Calculated properties

Formula & Symmetry & experiment & Method & Remark & Magnetic moment per atom [Bohr magnetons per atom] \\
\hline
TiBaNa$_{2}$Se$_{4}$ & No. 70 & - & PBE & - & 0.00 \\
Mn3Fe5Co8 & P4/mmm & - & r2SCAN & - & 2.32 \\
Hg$_{2}$TeI$_{2}$ & No. 92 & - & r2SCAN+rVV10 & - & 0.00 \\
sodium fluoride & No. 140 & - & PBE & - & 0.00 \\
LaCa$_{2}$NaS$_{4}$ & No. 65 & - & r2SCAN+rVV10 & - & 0.00 \\
IrLi$_{8}$O$_{6}$ & No. 148 & - & r2SCAN & - & 0.00 \\
AgLi$_{5}$As$_{2}$ & No. 187 & - & r2SCAN+rVV10 & - & 0.00 \\
Fe$_{3}$Y$_{4}$C$_{3}$ & No. 218 & - & r2SCAN & - & 0.00 \\
CaBeNF & I212121 & - & r2SCANh & - & 0.00 \\
PdCa$_{2}$H$_{4}$ & No. 44 & - & r2SCAN & - & 0.00 \\
ZrIrBe4 & F-43m & - & r2SCAN & - & 0.00 \\
Sn$_{2}$Pd$_{6}$Si & No. 189 & - & r2SCAN & - & 0.00 \\
CrTiF5 & C2/c & saturation moment per atom = 0.254 μB & r2SCAN+U & - & 0.00 \\
NbNiSe$_{3}$ & No. 12 & - & LDA & - & 0.00 \\
MgB2ON2 & Cmc21 & - & r2SCAN & - & 0.00 \\
LaGdN$_{6}$H$_{12}$ & No. 148 & - & r2SCAN+rVV10 & the magnetic order is undecided & 0.35 \\
CrV$_{2}$BC$_{2}$ & No. 63 & - & r2SCAN & - & 0.00 \\
In$_{8}$PtCe$_{2}$ & No. 123 & - & PBE & - & 0.00 \\
MgCdSiS4 & I-4 & - & HSEsol & - & 0.00 \\
thorium tetrachloride & No. 88 & - & r2SCAN & - & 0.00 \\
Li$_{7}$P$_{5}$ & No. 121 & - & r2SCAN & - & 0.00 \\
MnRbCsF$_{6}$ & No. 216 & - & r2SCAN+U & the magnetic order is undecided & 0.33 \\
YbCsBr$_{3}$ & No. 221 & - & r2SCAN+rVV10 & - & 0.00 \\
Ga$_{4}$Eu & No. 139 & saturation moment per atom = 1.4 μB (BaAl4-type tetragonal, single crystal, in a saturating field, 2 K, isothermal magnetisation) & PBE & - & 1.38 \\
CrO(SO4) & C2/c & - & r2SCAN+U & - & 0.29 \\
Ti6CuZn2 & I4/mmm & - & r2SCAN & - & 0.00 \\
AcRa$_{2}$SbO$_{6}$ & No. 225 & - & r2SCAN & - & 0.00 \\
TlCsF$_{3}$ & No. 148 & - & r2SCAN+rVV10 & - & 0.00 \\
CoPa2O6 & Pbcn & - & r2SCAN+U & - & 0.00 \\
monoclinic sodium antimony disulfide & No. 15 & - & HSEsol & - & 0.00 \\
CrCuF$_{6}$ & No. 14 & - & r2SCAN+U & - & 0.00 \\
IrV$_{5}$Si$_{2}$ & No. 5 & - & r2SCAN & - & 0.00 \\